## rhombohedral GeTe
PBE results
calculated bandgap: 0.6 eV
experimental value: band gap 0.6 eV (distorted rock salt)